Simulation summary

- AuCaF5 (P-1): DFT (r2SCAN) (remark: without LO-TO splitting) highest Γ-point phonon frequency 604 cm⁻¹
- SnMgF6 (P312): r²SCAN+D3(BJ) atomic volume 12.3 Å3/atom
- Ni3Ru3MoTi (P4mm): PET-OMat-S (machine-learned potential) enthalpy of formation -0.19 eV per atom
- epsilon-InSe (P-6m2), uniaxial [11-20] strain of +1.5%, laterally clamped: RS-DDH theoretical direct band gap 1.085 eV [experimental value: unstrained InSe (P-6m2): band gap = 1.31 eV (4 K, near-band-edge photoluminescence peak)]
- stibnite Sb2S3, -1% uniaxial strain parallel to [001]: HSE06+D3 a-axis lattice constant 11.59 Å, cell length b 3.818 Å, c-axis length 11.08 Å, density 4.603 g/cm^3, mean nearest-neighbor separation 2.488 Å, min. Sb–1NN distance 2.448 Å [experimental value: Sb2S3 (Pnma): a = 11.311, b = 3.836, c = 11.227 Å (300 K, powder XRD, on the paper's own axes); unstrained Sb2S3 (Pnma): density = 4.64 g/cm³ (288 to 298 K)]
- NiRu2 (P-62m): r²SCAN+rVV10 atomic volume 12.5 Å3/atom
- 2H delafossite AlAgO2, +2.25% uniaxial strain parallel to [1-100]: PET-OMAD-S+D3(BJ) (machine-learned potential) atomic volume 10.9 Å3/atom [experimental value: unstrained AlAgO2 (P63/mmc): volume = 11.09 Å³/atom (diffraction)]
- Be3Cd3Se4Te2 (P3m1): DFT (PBEsol) atomic volume 24.0 Å3/atom
- BaAuSn (P63/mmc): hybrid DFT (HSE06) enthalpy of formation -0.70 eV per atom
- Ca4PBr5 (C2/m): DFT (r2SCAN) enthalpy of formation -2.22 eV per atom
- A15 AuNb3, biaxial ε∥ = +1.5%, (111) plane: DFT (r2SCAN) N(E) within ~0.2 eV of EF 1.399 states/eV per atom, E_strain 4.655 meV atom⁻¹, average in-plane stress (tensile positive) 2.946 GPa
- ordered BaZn2Al0.5Ga0.5Sn (Amm2): DFT (r2SCAN) atomic volume 24.0 Å3/atom
- TlHF2 (R-3m): PET-MAD-S 1.6 (machine-learned potential) atomic volume 19.3 Å3/atom
- AgCuGa2 (I4/mmm): DFT (PBEsol) enthalpy of formation 0.02 eV per atom
- ZrTaGa (Imma): DFT (PBEsol) aggregate compressional wave velocity VP 4.938 km/s, S-wave velocity of the polycrystalline material 2.761 km/s, elastic-constant Debye temperature TD 347.1 K
- ordered Mg0.5Hg0.5Se (P-4m2), biaxial ε∥ = +1.2%, (001) plane: DFT (r2SCAN) E_strain 1.016 meV atom⁻¹, average in-plane stress (tensile positive) 0.493 GPa
- MoRuNi2 (I4/mmm): PET-OMat-S (machine-learned potential) atomic volume 12.7 Å3/atom
- Ru7Ir (Fmm2): hybrid DFT (HSE06) (remark: doubtful: it includes the strain energy of another functional's geometry) enthalpy of formation -0.02 eV per atom
- VCa2O3 (C2/m): hybrid DFT (HSE06) magnetic moment per atom 0.00 μB per atom
- ZrLaN2 (R-3m): MACE-MPA-0 (machine-learned potential) incompressibility 186 GPa
- ordered In0.5Ga1.5O3 (R-3): rSCAN theoretical bandgap energy 2.82 eV [experimental value: In0.5Ga1.5O3 (alloy): band gap = 4.55 eV (film)]
- Hf5Pt3 (P-4m2), +1% uniaxial strain along [001]: DFT (r2SCAN) atomic volume 18.7 Å3/atom
- GaCuRhTi (F-43m), under biaxial strain of +2.4% in the (111) plane, other dimensions fixed: rMS-RPBEl N(E) within ~0.2 eV of EF 0.765 states/eV per atom, ⟨vF⟩ 3.063 10⁵ m/s, E_strain 17.33 meV atom⁻¹, average in-plane stress (tensile positive) 8.242 GPa
- MgHg4SSe4 (R3m): DFT (r2SCAN) (remark: without LO-TO splitting) highest Γ-point phonon frequency 292 cm⁻¹
- K2TlCl3 (Immm), +0.5% biaxial strain in the (100) plane: hybrid DFT (HSE06) longest Tl bond length in the first coordination shell 3.255 Å, out-of-plane strain ε⊥ for the (100) orientation -0.427 %
- Al2GaSb3 (P3m1), under 4 GPa: DFT-LDA atomic volume 26.4 Å3/atom
- Ag4PdSr (P-6m2): DFT (PBEsol) stiffness matrix element C33 168.8 GPa, stiffness matrix element C44 35.53 GPa, Drude ħω_p (rms average over x, y and z) 5.327 eV, in-plane Drude plasma frequency 5.080 eV, Drude ħω_p (c-axis component) 5.789 eV, product of resistivity and electron mean free path, averaged over directions 15.37 10⁻¹⁶ Ω m²
- B2Al4P5As (P3m1): DFT (r2SCAN) (remark: without LO-TO splitting) highest Γ-point phonon frequency 712 cm⁻¹
- Ba2SnBiO6 (Fm-3m): OFR2 atomic volume 15.3 Å3/atom
- MoAu (P21/m): hybrid DFT (HSE06) theoretical bandgap energy 0.00 eV
- BSe (R-3m): RPA@r²SCAN enthalpy of formation -0.29 eV per atom
- Zn2Pt2Si (P-3m1), same cell size and shape as Pt2Zn2Ge: DFT (r2SCAN) room-temperature resistivity 15.1 micro-ohm cm